Computed values

Y4Ir7Ge6 (Im-3m, #229) by r²SCAN → enthalpy of formation -0.94 eV/atom
NaEuCl3 (R3c) by r2SCAN+rVV10 → enthalpy of formation -2.50 eV/atom
CeMnSi2 (Cmcm, #63) by r²SCAN → enthalpy of formation -0.65 eV/atom
Y3BiS6 (Pm, #6) by r2SCAN+D4 → enthalpy of formation -1.89 eV/atom
Sr2CoSi2O7 (P4_2/mnm, #136) by r2SCAN+U → enthalpy of formation -3.01 eV/atom
Sr2ScO3I (P4/nmm, #129) by r2SCAN+rVV10 → enthalpy of formation -3.17 eV/atom
NdO(OH) (P2_1, #4) by r²SCAN → enthalpy of formation -2.75 eV/atom
SrMgHf2O6 (R3) by PBE0 → enthalpy of formation -3.32 eV/atom
Zr2VH6 (P4/nmm, #129) by r²SCAN → enthalpy of formation -0.49 eV/atom
Ag2BaSnS4 (I222, #23) by HSE → enthalpy of formation -0.90 eV/atom
BaTeO3 (P2_1/m, #11) by r²SCAN → enthalpy of formation -2.12 eV/atom
LiBH4 (F-43m, #216) by GGA-PBE → enthalpy of formation -0.27 eV/atom [measured: LiBH4 (Pnma): formation enthalpy = -45 kcal/mol (298 K)]
FrAsS2 (Cc, #9) by r²SCAN → enthalpy of formation -0.75 eV/atom
Na2TeBr6 (P-31m, #162) by r2SCAN+rVV10 → enthalpy of formation -0.96 eV/atom
Ca3NF3 (Pm-3m) by r²SCAN → enthalpy of formation -3.08 eV/atom
LiMgAs (F-43m) by r²SCAN → enthalpy of formation -0.90 eV/atom
CuCr3VS6 (R3) by r²SCAN → enthalpy of formation -0.98 eV/atom
TcO3F (P2_1/c, #14) by GGA-PBE → enthalpy of formation -1.51 eV/atom
ZrNi3 (R-3m, #166) by GGA-PBE → enthalpy of formation -0.48 eV/atom
NiInCl3 (Pm-3m, #221) by r2SCAN+U+rVV10 → enthalpy of formation -0.95 eV/atom
Mg2ScCl7 (C2/m, #12) by r2SCAN+rVV10 → enthalpy of formation -2.33 eV/atom
rocksalt CsCl by r²SCAN → enthalpy of formation -2.24 eV/atom [measured: CsCl (Pm-3m): formation enthalpy = -443.1 kJ/mol (298.15 K, evaluated thermochemical data)]
Sr3Fe2AlO8 (Pmmm) by r²SCAN → enthalpy of formation -2.59 eV/atom
Co4Fe5Ge3O16 (Cm) by r2SCAN+U → enthalpy of formation -1.62 eV/atom
Li2Cu2F7 (Cc, #9) by r²SCAN → enthalpy of formation -2.24 eV/atom
Sc2Au (Pnma) by r²SCAN → enthalpy of formation -0.71 eV/atom
Ti2Co (I4/mcm, #140) by GGA-PBE → enthalpy of formation -0.27 eV/atom
Pb2SnF6 (Imm2, #44) by r²SCAN → enthalpy of formation -2.47 eV/atom
Ag3Sb (I4/mmm, #139) by r²SCAN → enthalpy of formation 0.05 eV/atom [measured: Ag3Sb (Pmm2): formation enthalpy = -0.5199 kJ/mol (powder, EMF)]
CsNb4Br11 (Pmma, #51) by r2SCAN+rVV10 → enthalpy of formation -1.23 eV/atom
CsGaSe3 (P2_1/c, #14) by r²SCAN → enthalpy of formation -0.94 eV/atom
Re3Si4As3 (Im-3m, #229) by GGA-PBE → enthalpy of formation -0.08 eV/atom